compound  symmetry  system  method  remark  result  experiment
BiGaTe2H2  Pmm2  -  PBEsol  -  V/N 21 Å3/atom  -
MoN2Ta  P-6  -  PBEsol  -  mean density of states in a window of roughly ±0.4 eV centred on EF 0.458 states/eV per atom  -
HfSi4Ta2Zr  Pmm2  -  SCAN  -  mean density of states in a window of roughly ±0.2 eV centred on EF 0.399 states/eV per atom  -
hexagonal GaP  -  -  PBE  -  softest optical mode frequency at q = 0 (negative if unstable) 80.57 1/cm  -
O4SnTi  Pnc2  -  r²SCAN0  -  calculated bandgap energy 5.5 eV  -
CInTi2  P63/mmc  under biaxial strain of -1.5% in the (11-20) plane  PBEsol  -  out-of-plane strain normal to (11-20) 0.703 %  -
Nb2O9Pb3Zr  Cmm2  -  MACE-MPA-0 (machine-learned potential)  -  formation energy -2.2 eV/atom  -
Ag2B2CY  I4/mmm  -  LAK  -  mean density of states in a window of roughly ±0.2 eV centred on EF 0.229 states/eV per atom  -
cubic SrTiO3  Pm-3m  -  PET-OMAD-S (machine-learned potential)  -  V/N 12 Å3/atom  volume = 11.85 Å³/atom (diffraction)
B2Al3P2As3  Imm2  -  PBEsol  -  V/N 18 Å3/atom  -
ordered W0.5Mo0.5O2  P-6m2  -  PBE+D3(BJ)  -  C13 9.86 GPa; C33 59.05 GPa; C44 10.64 GPa; Poisson's ratio νH in the Hill approximation 0.267  -
Al2Cu5Pt  R-3m  -  PBE  -  mean density of states in a window of roughly ±0.2 eV centred on EF 0.273 states/eV per atom  -
ordered Ga0.25Al0.75N  Cm  Cm site ordering, fraction of unlike pairs = 46%  r²SCAN  -  calculated density 4.030 g/cm³; mean nearest-neighbour (NN) spacing 1.893 Å; length of lattice vector a 10.08 Å; lattice constant b 6.249 Å; lattice parameter c 7.393 Å; lattice parameter β (conventional cell) 133.0 °  -
GaAlSb2  P3m1  -4.5% biaxial strain in the (11-20) plane, other dimensions held  HSE06@PBE  -  calculated bandgap energy 0.6 eV  -
TaNbMo2P4  Amm2  +3% biaxial strain in the (001) plane  MACE-MPA-0 (machine-learned potential)  -  V/N 15 Å3/atom  -
GeSi2  P-3m1  +1.2% uniaxial strain along [1-100]  HSE06@PBE  doubtful: the k-points may have missed a band edge, or a crossing of bands  calculated bandgap energy 1.1 eV  -